## Rh$_{3}$P$_{2}$ (#21), sulfur-for-phosphorus substitution, 1/12 substitution
DFT-HSE06 results
electronic DOS in a window of about ±0.4 eV centered on the Fermi energy: 0.323 states/eV per atom

## Sc$_{3}$Pd$_{2}$Zn$_{3}$ (#189), neutral interstitial zinc, 24-atom simulation cell
DFT-r2SCAN results
electronic DOS in a window of about ±0.4 eV centered on the Fermi energy: 0.583 states/eV per atom

## YNi3Zn2 (Cmmm), Hf substituting for Y, 1 in 6
r2SCAN+SOC results
electronic DOS in a window of about ±0.4 eV centered on the Fermi energy: 0.602 states/eV per atom

## CrAu12In3 (P4/mmm), neutral Au vacancy (site 4 of 5), 32-atom cell
r2SCAN+rVV10 results
electronic DOS in a window of about ±0.4 eV centered on the Fermi energy: 0.352 states/eV per atom
spin polarization around the Fermi energy: 2.30 %
total spin moment m$_{s}$ of the cell: 8.986 Bohr magnetons
largest local spin magnetic moment μ$_{spin}$: 4.025 Bohr magnetons

## PtCuAl6 (Pmmm), Si substituting for Al (site 1 of 3), 1 in 24
DFT-HSE06 results
electronic DOS in a window of about ±0.4 eV centered on the Fermi energy: 0.290 states/eV per atom

## ordered Hf$_{0.5}$Ti$_{4.5}$Ge$_{3}$ (#149), neutral titanium vacancy (site 4 of 4), 32-atom simulation cell
r2SCAN+SOC results
electronic DOS in a window of about ±0.4 eV centered on the Fermi energy: 0.697 states/eV per atom

## CaCu$_{2}$Al (#194), neutral copper vacancy, 32-atom simulation cell
DFT-HSE06 results
electronic DOS in a window of about ±0.4 eV centered on the Fermi energy: 0.394 states/eV per atom

## Fe$_{3}$Ge (#221)
DFT (LDA) results
electronic DOS in a window of about ±0.4 eV centered on the Fermi energy: 1.127 states/eV per atom
spin polarization around the Fermi energy: -48.34 %
largest local spin magnetic moment μ$_{spin}$: 1.895 Bohr magnetons
experiment: ordered moment = 2.2 μB (for Fe, magnetization and Mossbauer spectroscopy)

## titanium monosulfide (#194), selenium-for-sulfur substitution, 4.17% Se substitution
DFT-PBEsol results
electronic DOS in a window of about ±0.4 eV centered on the Fermi energy: 0.561 states/eV per atom

## VCo (#221)
DFT-r2SCAN results
electronic DOS in a window of about ±0.4 eV centered on the Fermi energy: 0.677 states/eV per atom
spin polarization around the Fermi energy: 71.25 %
largest local spin magnetic moment μ$_{spin}$: 1.546 Bohr magnetons
orbital contribution to the magnetic moment of the most magnetic element: 0.041 Bohr magnetons

## Ru2Cl5Br (Amm2), S substituting for Cl (site 1 of 3), 1 in 20
DFT-r2SCAN results
electronic DOS in a window of about ±0.4 eV centered on the Fermi energy: 0.673 states/eV per atom

## V$_{7}$W$_{6}$ (#166)
DFT-PBEsol results
electronic DOS in a window of about ±0.4 eV centered on the Fermi energy: 0.867 states/eV per atom
Voigt–Reuss–Hill shear modulus: 96.98 GPa
Hill-averaged Young's modulus: 258.9 GPa
elastic constant C$_{11}$: 393.9 GPa
elastic constant C$_{12}$: 197.2 GPa
elastic constant C$_{13}$: 187.8 GPa

## Sc$_{8}$Si$_{3}$Te$_{4}$Se (#166), neutral tellurium vacancy (site 1 of 2), 32-atom simulation cell
DFT-HSE06 results
electronic DOS in a window of about ±0.4 eV centered on the Fermi energy: 0.312 states/eV per atom

## ordered InAs$_{0.2}$Sb$_{0.8}$ (#12), neutral antimony vacancy (site 1 of 2), 30-atom simulation cell
DFT-r2SCAN results
electronic DOS in a window of about ±0.4 eV centered on the Fermi energy: 0.468 states/eV per atom

## Sr2IrCd2 (C2/m)
DFT-r2SCAN results
electronic DOS in a window of about ±0.4 eV centered on the Fermi energy: 0.479 states/eV per atom

## Ba2NiSi3 (P-62m)
DFT-r2SCAN results
electronic DOS in a window of about ±0.4 eV centered on the Fermi energy: 0.342 states/eV per atom

## Ti$_{3}$Pt$_{4}$Si$_{4}$ (#12), neutral antisite platinum on the titanium sublattice (13-fold site), 33-atom simulation cell
DFT-r2SCAN results
electronic DOS in a window of about ±0.4 eV centered on the Fermi energy: 0.506 states/eV per atom

## TaIr$_{2}$Cu (#123)
optPBE-vdW results
electronic DOS in a window of about ±0.4 eV centered on the Fermi energy: 0.286 states/eV per atom

## MgLaPd$_{2}$Ga (#119), neutral gallium vacancy, 25-atom simulation cell
DFT-r2SCAN results
electronic DOS in a window of about ±0.4 eV centered on the Fermi energy: 0.528 states/eV per atom

## CoPd$_{2}$Ni$_{9}$ (#123)
r2SCAN+rVV10 results
electronic DOS in a window of about ±0.4 eV centered on the Fermi energy: 1.109 states/eV per atom
spin polarization around the Fermi energy: -74.30 %
largest local spin magnetic moment μ$_{spin}$: 2.115 Bohr magnetons

## spinel NiRh$_{2}$S$_{4}$
DFT-PBEsol results
electronic DOS in a window of about ±0.4 eV centered on the Fermi energy: 0.586 states/eV per atom

## Ta3Nb2TiC6 (P-1), neutral C vacancy (next to 3 Nb and 3 Ta), 24-atom cell
DFT-r2SCAN results
electronic DOS in a window of about ±0.4 eV centered on the Fermi energy: 0.323 states/eV per atom

## WC-type molybdenum mononitride (#187), scandium-for-molybdenum substitution, 12.5% Sc substitution
DFT-HSE06 results
electronic DOS in a window of about ±0.4 eV centered on the Fermi energy: 0.344 states/eV per atom

## Zr4CuSe4S4 (I-4m2), P substituting for S, 1 in 8
DFT-r2SCAN results
electronic DOS in a window of about ±0.4 eV centered on the Fermi energy: 0.230 states/eV per atom

## Ta2Ru5Co (P4/mmm), Nb substituting for Ta (next to 4 Co and 8 Ru), 12.5% Nb
DFT-HSE06 results
electronic DOS in a window of about ±0.4 eV centered on the Fermi energy: 0.826 states/eV per atom

## Hf$_{3}$Ta$_{4}$NbC$_{8}$ (#8), phosphorus-for-carbon substitution (site 2 of 8), 1/24 substitution
DFT-PBEsol results
electronic DOS in a window of about ±0.4 eV centered on the Fermi energy: 0.286 states/eV per atom

## Cu$_{2}$ZnO$_{4}$ (#160)
DFT-HSE06 results
electronic DOS in a window of about ±0.4 eV centered on the Fermi energy: 0.225 states/eV per atom

## YSc$_{2}$RhAl$_{3}$Si$_{2}$ (#38), neutral scandium vacancy, 36-atom simulation cell
DFT-HSE06 results
electronic DOS in a window of about ±0.4 eV centered on the Fermi energy: 0.200 states/eV per atom

## TaNb2WTe8 (Imm2)
r2SCAN+rVV10 results
electronic DOS in a window of about ±0.4 eV centered on the Fermi energy: 0.599 states/eV per atom

## Sc6PdSi2 (P31m), neutral Si vacancy, 27-atom cell
DFT-PBEsol results
electronic DOS in a window of about ±0.4 eV centered on the Fermi energy: 1.305 states/eV per atom

## Ba2Au3Sn4Bi (P-4m2)
DFT-PBEsol results
electronic DOS in a window of about ±0.4 eV centered on the Fermi energy: 0.368 states/eV per atom

## Sc$_{3}$Rh$_{2}$PdGa$_{3}$ (#157), neutral gallium vacancy, 27-atom simulation cell
vdW-DF3-opt2 results
electronic DOS in a window of about ±0.4 eV centered on the Fermi energy: 0.642 states/eV per atom